Simulation summary

Compound, Symmetry, Case, Functional, Remark, Result, measured
Fe2Ni2AsP, R-3m, "(11-20) surface, 3.7 Å thick film", DFT (PBEsol), -, "near-Fermi-level density of states (DOS, window half-width ≈ 0.2 eV) 0.625 states/eV per atom; near-EF spin polarization -29.85 %; largest on-site spin moment 2.093 μB", -
MgTa2O6, P42/mnm, "(001) surface, 4.6 Å film", DFT (PBE), -, valence band maximum below the vacuum level 7.45 eV, -
Ga4AlAs2PSb2, Cm, -, DFT (PBE), -, calculated Eg 0.18 eV, -
B2 RhAl, Pm-3m, "(110) surface, 4.2 Å thick film", optB86b-vdW, doubtful: it includes the strain energy of another functional's geometry, surface energy σ 2.28 J/m², -
SrPbTi2O6, P4mm, -, MACE-MPA-0+D3(BJ) (machine-learned potential), -, formation enthalpy -2.95 eV atom⁻¹, -
In2Bi, P6_3/mmc, -, DFT (PBEsol), -, volume 27.8 Å3/atom, -
MoFe2B4, Immm, "substitutional niobium on the molybdenum site (Nb(Mo)), 1 of 5 replaced", DFT (PBEsol), -, energy of substitution -0.79 eV, -
Zn2TeSe, P-4m2, -, PBE+D3(BJ), -, largest normal-mode wavenumber at the simulation cell's Brillouin-zone center 202.1 cm-1; formation energy referenced to the F-43m phases of ZnTe and ZnSe 21.08 meV atom⁻¹, -
KLaHf2O6, I-42m, "(100) surface, 11.4 Å thick film", r2SCAN meta-GGA, -, surface energy σ 1.26 J/m², -
Zr2SnPtS8, C2/m, -, r²SCAN+D3(BJ), -, electron band mass 0.53 m_0, -
MgZn3O4, P3m1, "substitutional lithium on the magnesium site (Li(Mg)), 1 of 4 replaced", r2SCAN meta-GGA, -, cell length a 3.235 angstrom; unit-cell parameter c 10.37 angstrom; average bond length at the dopant site (4 nearest neighbors) 1.982 angstrom; relative change in mean atomic volume -1.019 %, -
Zr2CO, R-3m, "neutral zirconium vacancy (V(Zr)), supercell of 28 atoms", DFT (PBEsol), -, mean radial shift ⟨Δr⟩ of the defect's first neighbours (negative if inward) 0.114 angstrom; largest displacement of a host atom 0.154 angstrom, -
Ba4Hf3ZrS12, P-1, -, HSE06@PBE, -, calculated Eg 2.14 eV, -
A15 Ti3Ir, Pm-3n, "neutral Ir-on-Ti antisite, 32-atom cell, Ir-rich", SevenNet-l3i5 (machine-learned potential), -, defect formation enthalpy ΔHf -2.05 eV, -
MgTe, P6_3mc, "(10-10) surface, 12.0 Å thick film", vdW-DF-cx, -, valence band maximum below the vacuum level 5.46 eV, -
HfSnO4, Cmmm, "neutral tin vacancy (V(Sn)), supercell of 24 atoms", DFT-LDA, -, calculated maximum bandgap in the neighbourhood of the Fermi energy 2.498 eV; calculated ε(lowest unoccupied) − ε(highest occupied) 0.000 eV, -
NaLiS2, C2/m, "(010) surface, 6.9 Å thick film", DFT (PBEsol), -, mean nearest-neighbor separation 2.389 angstrom; geometric slab thickness excluding atomic radii 4.675 angstrom; minimum distance between any two atoms 2.131 angstrom, -
NaYBi, I4/mmm, "(001) surface, 8.3 Å thick film", PET-OMAD-S (machine-learned potential), -, surface energy σ 0.20 J/m², -
Cd2AsBr, R3m, -, PBE+D3(BJ), without LO-TO splitting, ω_max(Γ) 207 cm-1, -
Sn3PbSe2S2, P4/mmm, -, DFT (PBEsol), -, K0 59 GPa, -
Ga2AlAsSb2, P3m1, -, revPBE, doubtful: it includes the strain energy of another functional's geometry, formation enthalpy -0.23 eV atom⁻¹, -
SnPtTe4, Imma, "(110) surface, 11.4 Å thick film", DFT (PBEsol), -, E_vac − E_CBM 4.79 eV, -
TaWSi4, C2/m, "(100) surface, 16.0 Å film", DFT (PBE), -, mean nearest-neighbor separation 2.609 angstrom; geometric slab thickness excluding atomic radii 14.50 angstrom; minimum distance between any two atoms 2.555 angstrom, -
ThNi2Ge2, I4/mmm, "substitutional lead on the germanium site (Pb(Ge)), (001) biaxial strain ε∥ = +0.75% (ordered-cell indexing), 1 of 10 sublattice sites", r2SCAN meta-GGA, -, "near-Fermi-level density of states (DOS, window half-width ≈ 0.4 eV) 0.571 states/eV per atom", -
BaTe, -, "(110) film, about 10 Å thick", DFT-LDA, -, valence band maximum below the vacuum level 4.23 eV, -
CaGe2, P6_3mc, -, PET-MAD-S 1.6 (machine-learned potential), -, formation enthalpy -0.56 eV atom⁻¹, -
vacancy-ordered double perovskite Rb2SnBr6, -, "substitutional lead on the tin site (Pb(Sn)), 1 of 4 replaced", r2SCAN meta-GGA, -, cell length a 10.78 angstrom; average bond length at the dopant site (6 nearest neighbors) 2.712 angstrom; relative change in mean atomic volume 0.830 %, -
HfZrSe4, R-3m, "(11-20) surface, 4.9 Å film", PET-OMat-S (machine-learned potential), -, surface energy σ -0.18 J/m², -
Fe3Ga, -, "(111) film, about 8 Å thick, with Pt for the outermost Fe", DFT (PBE), -, magnetic moment per atom 1.03 Bohr magnetons per atom, -
α-GeS, -, "atomically thin sheet, 3 monolayers", DFT (PBE), -, calculated Eg 1.40 eV, "GeS (Pnma): band gap = 1.6 eV (nanostructure, 60 layers, absorption edge)"
TaWS3Te, P3m1, -, PBE+D3(BJ), -, K0 61 GPa, -
Ta2O5, Cmmm, "(010) surface, 19.5 Å thick film", PBE0@PBE, -, calculated smallest direct gap 4.451 eV, "bulk Ta2O5 (Amm2): band gap = 4.0 eV (powder, diffuse reflectance)"